Computed values

compound, symmetry, experiment, functional, volume after relaxation with a machine learning potential [Å³ per atom], MLIP formation energy (MLIP-relaxed structures) [eV atom⁻¹], ΔE_MLIP vs. competing phases (all phases MLIP-relaxed) [meV per atom]
CrBa3Te4Cl, #157, -, "the learned potential PET-OMATPES, at its own relaxed structure and not DFT's", 33.74, -1.767, 104
CdFe2BaAs2, #99, -, "the learned potential PET-OMATPES, at its own relaxed structure and not DFT's", 22.41, -0.422, 175
La3SiBi2, P-3m1, -, "the learned potential PET-MAD, at its own relaxed structure and not DFT's", 34.41, -1.011, 115
In4Pt4La3, #55, -, "the learned potential PET-MAD, at its own relaxed structure and not DFT's", 24.49, -0.957, 71
Nb2O2N, #164, -, "the learned potential PET-MAD, at its own relaxed structure and not DFT's", 11.72, -2.021, 187
Th2Ti2Fe15, R-3m, -, "the learned potential PET-OMATPES, at its own relaxed structure and not DFT's", 14.45, -0.040, 37
V6O13, #12, "volume 11.49 Å³/atom (diffraction), formation enthalpy -1062 kcal/mol (298 K)", "the learned potential PET-OMATPES, at its own relaxed structure and not DFT's", 11.39, -2.460, 71
Bi4Pd5Nd2As3, #166, -, "the learned potential PET-OMat, at its own relaxed structure and not DFT's", 23.63, -0.598, 66
Hf2Pa2ThP5, #166, -, "the learned potential PET-MAD, at its own relaxed structure and not DFT's", 20.83, -1.565, 50
Ta4TiC3O, #164, -, "the learned potential PET-MAD, at its own relaxed structure and not DFT's", 12.49, -1.135, 62
LiU2O6, P-3m1, -, "the learned potential PET-OMATPES, at its own relaxed structure and not DFT's", 11.97, -3.056, 212
ZnSiO3, #67, ZnSiO3 (C2/c): volume 11.05 Å³/atom (diffraction); ZnSiO3 (phase not stated): formation enthalpy -1232 kJ/mol (298 K), "the learned potential PET-MAD, at its own relaxed structure and not DFT's", 13.94, -2.454, 45
Sc3NiSe6, #22, -, "the learned potential PET-OMATPES, at its own relaxed structure and not DFT's", 23.20, -1.465, 98
CdNiTi4, #216, -, "the learned potential PET-OMATPES, at its own relaxed structure and not DFT's", 17.01, -0.073, 128
Al7Rh6Si2, #148, -, "the learned potential PET-MAD, at its own relaxed structure and not DFT's", 14.91, -0.881, 71
Ca2OsC, Immm, -, "the learned potential PET-MAD, at its own relaxed structure and not DFT's", 23.62, -0.041, 98
Tl6SiAsO8, #143, -, "the learned potential PET-MAD, at its own relaxed structure and not DFT's", 19.79, -1.372, 59
RuLi2P, #129, -, "the learned potential PET-MAD, at its own relaxed structure and not DFT's", 11.97, -0.593, 93
Y2Pt3Si, Cmce, -, "the learned potential PET-MAD, at its own relaxed structure and not DFT's", 19.16, -1.269, 23
Mo4FeN7, #147, -, "the learned potential PET-OMATPES, at its own relaxed structure and not DFT's", 11.93, -0.227, 219
Fe6BaN2, #227, -, "the learned potential PET-OMATPES, at its own relaxed structure and not DFT's", 15.69, 0.097, 341
CuMgNa2H6, #225, -, "the learned potential PET-MAD, at its own relaxed structure and not DFT's", 10.00, -0.101, 112
Ta2Sc2B5C, #63, -, "the learned potential PET-MAD, at its own relaxed structure and not DFT's", 10.43, -0.866, 48
Ni2ScB2, #139, -, "the learned potential PET-OMATPES, at its own relaxed structure and not DFT's", 10.14, -0.599, 20